First-principles data

According to revTPSS, Te (C2/m) has a V/N of 31.8 Å³/atom. In the lab, Te (P3221) shows a volume of 33.77 Å³/atom (diffraction). According to vdW-DF-cx, TiCo (Pm-3m) has a bulk modulus K of 185 GPa. In the lab, it shows a bulk modulus of 154 GPa. At the GGA-PBE level, rocksalt magnesium sulfide (Fm-3m) ((001) plane strained biaxially by +1.5%) shows a static dielectric constant ε0 of 18.2. When unstrained MgS (rock salt, Fm-3m) is measured, the static permittivity is 11. At the HSE level, marcasite-type RuSb2 (Pnnm) shows a calculated direct gap Eg,dir of 0.960 eV. Measurements on it find a smallest direct gap of 0.79 eV (orthorhombic marcasite-type, single crystal, along c, infrared reflectivity). At the GGA-PBEsol level, TaV3O8 (Amm2) (-0.5% uniaxial strain along [010]) shows a magnetic moment per atom of 0.33 μ_B/atom. According to PBE+D3(BJ), MoS8V2W (Pmm2) ((010) plane strained biaxially by +0.75%) (remark: doubtful) has a D(E) averaged from about 0.4 eV below to about 0.4 eV above EF of 0.456 states/eV per atom. According to GGA-PBEsol, AsBrNi2 (P-6m2) (5 GPa) has a V/N of 15.0 Å³/atom. At the r2SCAN+SOC level, CGeSi2 (P6_3mc) ((0001) plane strained biaxially by +1.5%) shows a D(EF) of 0.156 states/eV per atom. According to HSE, an ultrathin sheet of bismuth sulfide (biaxial strain ε∥ = +2%) has a calculated E_gap of 2.01 eV. According to GGA-PBE, CrHfN2 (P-6m2) (lattice parameters set to HfMoN2 values) (remark: doubtful) has a D(E) averaged from about 0.2 eV below to about 0.2 eV above EF of 0.486 states/eV per atom and an average Fermi velocity of 1.396 10⁵ m/s. According to GGA-PBE, CoNiPt4Ru2 (R-3m) has a D(E) averaged from about 0.2 eV below to about 0.2 eV above EF of 1.416 states/eV per atom, an electron spin polarization in an energy window around EF of -21.35 % and a largest local spin magnetic moment μ_spin of 1.781 μB. According to MS2, O4TaW (I-4m2) has a heat of formation of -2.25 eV/atom. According to GGA-PBEsol, MgCdF4 (Cmmm) (-1.5% biaxial strain in the (010) plane) has a V/N of 12.8 Å³/atom. At the GGA-PBEsol level, L10-ordered iron palladium (10 GPa) shows a D(E) averaged from about 0.2 eV below to about 0.2 eV above EF of 0.584 states/eV per atom, an average Fermi velocity of 4.969 10⁵ m/s, an electron spin polarization in an energy window around EF of -55.82 % and a largest local spin magnetic moment μ_spin of 2.878 μB. As measured, FePd (P4/mmm) at ambient pressure has an ordered moment of 3.01 μB (for Fe, extrapolated from room temperature to 0 K, by neutron diffraction). According to GGA-PBEsol, Hf3O8Si (Immm) (under uniaxial strain of -1.6% in the [010] direction) has a longest Si–X distance (X = first-shell neighbor) of 1.918 angstrom and a strain averaged over the two transverse directions of 0.203 %. At the PET-OMat-S (machine-learned potential) level, CrMn2NSc (P4/mmm) shows a C44 of 66.98 GPa, a Voigt-Reuss-Hill Poisson ratio ν_VRH of 0.294, a polycrystalline longitudinal sound velocity of 6.251 km/s, a transverse sound velocity vt of the polycrystalline aggregate of 3.374 km/s and a Debye temperature (elastic) of 492.9 K. According to PET-OMAD-S (machine-learned potential), AsMgScTa (Pmmn) has a heat of formation of -0.13 eV/atom. At the GGA-PBEsol level, Al6Nb4Si3Zn3 (Pmm2) shows a longest Zn–X distance (X = first-shell neighbor) of 2.913 angstrom. According to GW (G₀W₀@PBE), α-quartz SiO2 (P3221) has a calculated E_gap of 8.71 eV. When it is measured, the band gap is 8.9 eV (α-quartz). According to LDA, a sheet of Ga4Te2SeS (+2% uniaxial strain along a shortest lattice vector) has an ionization energy of 5.60 eV. At the GGA-PBEsol level, A-lanthanum oxide (under uniaxial strain of +1% in the [11-20] direction) shows a cell length a of 3.897 angstrom, a unit-cell parameter c of 6.021 angstrom, a calculated density of 6.777 g cm⁻³, an average nearest-neighbor distance of 2.413 angstrom, a shortest La–neighbor distance in the first coordination shell of 2.351 angstrom and a longest La–X distance (X = first-shell neighbor) of 2.718 angstrom. Measurements on unstrained La2O3 (P-3m1) find a = 3.93, c = 6.139 Å (powder X-ray diffraction) and a density of 6.51 g/cm³ (approximate). According to HSE, BiN3Sc2 (Immm) has a calculated direct gap Eg,dir of 1.671 eV. At the r²SCAN level, GeO8Zr3 (Pmmm) (remark: doubtful) shows a calculated direct gap Eg,dir of 1.931 eV. According to GGA-PBEsol, NbO8SnZr2 (P-4m2) has a V/N of 11.1 Å³/atom. At the MACE-MPA-0 (machine-learned potential) level, aluminum antimonate (P3_121) shows a heat of formation of -2.05 eV/atom. At the MACE-MPA-0 (machine-learned potential) level, Al2CuIrNi2 (P-4m2) shows a V/N of 15.5 Å³/atom. According to GGA-PBEsol, Ge2HfN4 (Cc) ((100) plane strained biaxially by +0.5%) has a longest N–X distance (X = first-shell neighbor) of 2.073 angstrom and an ε⊥ (normal to the (100) plane) of -0.313 %. At the mBJ level, HfO4Sn (P2/c) shows an electron effective mass m* of 0.62 m0. According to SevenNet-0 (machine-learned potential), ThVB4 (Cmmm) has a heat of formation of -0.71 eV/atom. According to r²SCAN, ordered Sn0.5Ge0.5O2 (F-43m) (remark: doubtful) has a hole effective mass (harmonic mean over directions) of 2.669 m0. At the GGA-PBEsol level, BaSrTi2O6 (Pmm2) (at 6 GPa) (remark: without LO-TO splitting) shows a highest optical phonon frequency at Γ of 754 cm⁻¹. According to GGA-PBE, HfNbO6Pb2 (P4/mmm) has a D(E) averaged from about 0.2 eV below to about 0.2 eV above EF of 0.442 states/eV per atom.